r2SCAN meta-GGA run on LiBeN (space group P2_1/c) finished: high-frequency dielectric constant = 4.11, lowest optical phonon frequency = 284 cm⁻¹, highest Γ-point phonon frequency including LO–TO splitting = 1148 cm⁻¹, reciprocal effective permittivity for polarons (1/ε∞ − 1/ε0) = 0.130
r2SCAN meta-GGA run on Rb2ZnGeSe4 (space group I-4) finished: formation energy from the elements = -0.96 eV/atom
a learned potential, quasi-harmonic to first order, on a structure that the potential relaxed and DFT didn't run on double perovskite Ba2CoMoO6 finished: mean linear thermal expansivity at 300 K calculated with a machine-learned force field (MLFF) = 10.1 10⁻⁶/K, MLIP-predicted mean CLTE, 300 K to 1000 K = 11.2 10⁻⁶/K, Grüneisen parameter γ at 300 K (MLIP) = 1.68, α_V K_T (300 K, ML potential) = 4.33 MPa/K, axial thermal expansivity along a at T = 300 K using a machine-learned force field = 10.1 10⁻⁶/K, MLIP-predicted axial thermal expansion coefficient α_b at 300 K = 10.1 10⁻⁶/K
r2SCAN meta-GGA run on MgPd2Cu (space group Fm-3m) finished: 300 K resistivity of 8-nm-wide square nanowires calculated with the r²SCAN functional = 32.3 uOhm cm
r2SCAN meta-GGA run on NiSiP (space group P2_1/c) finished: formation energy from the elements = -0.33 eV/atom
r2SCAN+rVV10 run on antifluorite Li2S finished: V/N = 15.2 Å^3/atom; vs experimental value: volume 15.62 Å³/atom (diffraction)
r2SCAN meta-GGA run on chalcopyrite MgSnP2 finished: calculated energy band gap = 1.76 eV
r2SCAN+rVV10 run on NaAu2Bi (space group P6/mmm) finished: net spin moment = 0.00 μB/atom
HSE06 hybrid DFT run on cubic NaBH4 (space group F-43m) finished: calculated minimum direct energy gap = 8.18 eV
r2SCAN, of the electrons alone, at long wavelengths run on 2H-WSe2 finished: index of refraction = 3.319, birefringence Δn = 1.438; vs experimental value: refractive index 4.5, size of the birefringence 1.34 (layered, uniaxial, at 1550 nm, optically negative, spectroscopic ellipsometry)
r2SCAN meta-GGA run on Cu2SnTe3 (space group Pm), wavelength: 633, thickness: 10 finished: minimum plasma energy over polarizations = 1.58 eV
r2SCAN+rVV10 run on Ag2ZnCl6 (space group C222) finished: ρ = 3.92 g/cm³, ΔE vs. competing phases = 22 meV per atom, atomisation energy per atom = 2.60 eV/atom, density of states at the Fermi level = 0.21 per eV per atom
HSE06 hybrid DFT run on TlLuF6 (space group R-3) finished: calculated minimum direct energy gap = 6.29 eV
r2SCAN meta-GGA run on TiFe3 (space group Pm-3m) finished: rms electron velocity at the Fermi level = 2.57 10⁵ m/s, squared plasma energy (ħω_p)² of the majority spin channel less that of the minority channel = -3.3 eV²
r2SCAN+rVV10 run on Lu2MgCd3 (space group Pmm2) finished: net spin moment = 0.00 μB/atom
r2SCAN meta-GGA run on 3C-GaP finished: largest principal effective mass of holes = 0.406 m0, vertical energy spacing from the valence band edge to the next band below = 0.00 eV, n-type Fermi surface complexity factor N_v*K* = 7.6; vs experimental value: hole mass 0.6 m_e (cubic)